DFT results

Within PET-OMat-S (machine-learned potential), ordered Ga0.5Al0.5 (Pm, No. 6) is found to have a mean atomic volume of 18 Å^3/atom.
alpha-iron was studied in MEAM (force field), where its mean atomic volume equals 12 Å^3/atom. In the lab, Fe (Im-3m) shows a volume of 11.70 Å³/atom (8 K, diffraction).
InGa3Al4P6As2 (Pm) was studied in GGA-PBEsol, where its mean atomic volume equals 22 Å^3/atom.
Ag2CS3 (Cmc2_1, No. 36) was studied in SevenNet-0 (machine-learned potential), where its mean atomic volume equals 21 Å^3/atom.
Within GGA-PBEsol, Ca2HfRuO6 (I4/m, No. 87) is found to have a mean atomic volume of 12 Å^3/atom.
Within rev-vdW-DF2, GeBiSbTe4 (R3m, No. 160) is found to have a mean atomic volume of 32 Å^3/atom.
MgCdCl2Br2 (Cm, No. 8) was studied in PET-OMAD-S+D3(BJ) (machine-learned potential), where its mean atomic volume equals 24 Å^3/atom.
Within GGA-PBEsol, β-tin nitride is found to have a mean atomic volume of 17 Å^3/atom.
Within DFT-LDA, ordered Sn0.5Si0.5O2 (Cmmm, No. 65) is found to have a mean atomic volume of 10 Å^3/atom.
Sr2HfSnO6 (I4/m, No. 87) was studied in MACE-MPA-0 (machine-learned potential), where its mean atomic volume equals 14 Å^3/atom.
HfGeSiN4 (P21/m) was studied in GGA-PBE, where its mean atomic volume equals 13 Å^3/atom.
PdGe (P213) was studied in PET-OMAD-S (machine-learned potential), where its mean atomic volume equals 15 Å^3/atom. In the lab, PdGe (Pnma) shows a volume of 15.75 Å³/atom (diffraction).